DFT results

1. RbRh3O6 (C2/m): DFT-PBEsol mean atomic volume 15.7 Å³/atom
2. ZnGa2S4 (P-3m1), at 8 GPa: rev-vdW-DF2 hole effective mass (harmonic mean over directions) 0.565 m0
3. tetragonal La-Pd-Bi compound LaPd6Bi (P4/mmm, no. 123): MACE-MPA-0 (machine-learned potential) elastic tensor component C44 42.06 GPa, ν_VRH 0.359, aggregate compressional wave velocity VP 3.874 km/s, polycrystalline transverse sound velocity 1.817 km/s, elastic Debye temperature θD 230.6 K
4. tetragonal titanium tantalum nickel germanide TiTaNiGe5 (P4/mmm, no. 123): DFT-HSE06 (remark: without LO-TO splitting) highest Γ-point phonon frequency 293 1/cm
5. tetragonal zinc silver bismuth antimonide Zn4Ag4Bi3Sb (I4mm, no. 107): DFT-PBEsol incompressibility 72 GPa
6. Hf2VS6 (R-3), +3% biaxial strain in the (0001) plane, other dimensions held: rev-vdW-DF2 nearest-neighbor distance averaged over all atoms 2.458 Å, minimum first-shell coordination distance d_min of V 2.432 Å, longest V–X distance (X = first-shell neighbor) 2.432 Å
7. trigonal magnesium beryllium zinc selenide MgBeZn4Se6 (P3m1, no. 156): DFT-PBEsol hole effective mass (harmonic mean over directions) 0.316 m0
8. Cr3FeCo4 (P21/m): PET-OMat-S (machine-learned potential) mean atomic volume 10.6 Å³/atom
9. rock-salt CdO, (110)-plane biaxial strain: +2%: DFT-PBEsol mean atomic volume 13.3 Å³/atom [experiment: unstrained CdO (Fm-3m): volume = 12.94 Å³/atom (diffraction)]
10. trigonal F2N2O6Ti (P-3m1, no. 164): HSE06+D3 electron effective mass m* 0.97 m0
11. hexagonal AsBrSe (P63mc, no. 186): r2SCAN+D4 mean atomic volume 26.0 Å³/atom
12. orthorhombic Ge2Nb2SiTi3Zr (Amm2, no. 38), (010)-plane biaxial strain: +2.4%: DFT-PBEsol mean atomic volume 16.9 Å³/atom
13. Cr3W6Re2 (C2/m): DFT-PBEsol (remark: without LO-TO splitting) highest Γ-point phonon frequency 260 1/cm
14. SrMnNiAs2 (I-4m2): MACE-MPA-0 (machine-learned potential) (remark: doubtful: it relaxed to a cell whose proportions differ from the given one's by over 8%) mean atomic volume 19.5 Å³/atom
15. orthorhombic Mg-La-Pt-Li compound Mg4La2PtLi (Amm2, no. 38): WC calculated bandgap energy 0.00 eV
16. Nb8Co4SnSb3 (Cm), -3.6% biaxial strain in the (100) plane: DFT-r2SCAN lattice parameter a 11.11 Å, b lattice parameter 7.116 Å, cell parameter along the c axis 7.555 Å, ρ_calc 8.893 g cm⁻³, nearest-neighbor distance averaged over all atoms 2.486 Å, minimum first-shell coordination distance d_min of Sb 2.444 Å
17. Fe3Pt2Co5 (P4/mmm): DFT-PBEsol ρ_calc 12.07 g cm⁻³, nearest-neighbor distance averaged over all atoms 2.433 Å, lattice parameter a 2.785 Å, cell parameter along the c axis 15.12 Å, ⟨dNN⟩ (Co site, 12-fold coordination) 2.581 Å
18. Ni5Ag2Sn (I4/mmm): DFT-PBEsol N(E) within ~0.2 eV of EF 0.984 states/eV per atom, shear modulus (VRH average) 60.91 GPa, E_Hill 163.7 GPa, elastic tensor component C11 237.9 GPa, elastic tensor component C12 125.7 GPa, elastic tensor component C13 160.1 GPa
19. trigonal Ce-Ag-Bi compound CeAg3Bi2 (P-3m1, no. 164): SevenNet-0 (machine-learned potential) formation energy per atom -0.20 eV/atom
20. trigonal GeO6TaY (P312, no. 149): DFT-PBEsol incompressibility 166 GPa
21. trigonal Bi2GeSb2Te7 (P-3m1, no. 164): rVV10 formation energy per atom -0.16 eV/atom
22. tetragonal Ag-Ni compound AgNi (P4/mmm, no. 123): RPA@PBEsol (remark: doubtful: it includes the strain energy of another functional's geometry) formation energy per atom 0.29 eV/atom
23. trigonal Hg2Mn6S7Se (P3m1, no. 156): DFT-r2SCAN (remark: not the ground state) calculated bandgap energy 0.47 eV
24. monoclinic IrPSb (P21/c, no. 14), (001)-plane biaxial strain: +0.8%: DFT-HSE06 calculated bandgap energy 1.52 eV